First-principles data

- Nd10OSe14 (I4_1/acd, #142): BLYP atomic volume 28 Å^3/atom [measured: volume 25.10 Å³/atom (293 K, diffraction)]
- σ-AlTa2 (P4_2/mnm, #136): HSE06 atomic volume 17 Å^3/atom
- NaCl-type potassium bromide: r2SCAN+D3 atomic volume 35 Å^3/atom [measured: volume 35.69 Å³/atom (diffraction)]
- cubic perovskite potassium manganese trifluoride (Pm-3m, #221): rVV10 atomic volume 15 Å^3/atom [measured: volume 14.65 Å³/atom (293 K, diffraction)]
- kagome-staircase nickel orthovanadate: r2SCAN atomic volume 11 Å^3/atom [measured: volume 10.70 Å³/atom (299 K, diffraction)]
- inverse Heusler CoFe2Si (F-43m, #216): PBEsol atomic volume 11 Å^3/atom
- cubic CoSe2 (Pa-3): HSE06 atomic volume 18 Å^3/atom [measured: volume 16.76 Å³/atom (diffraction)]
- Cr2Sr3O8 (R-3m, #166): HSEsol atomic volume 13 Å^3/atom [measured: volume 13.89 Å³/atom (diffraction)]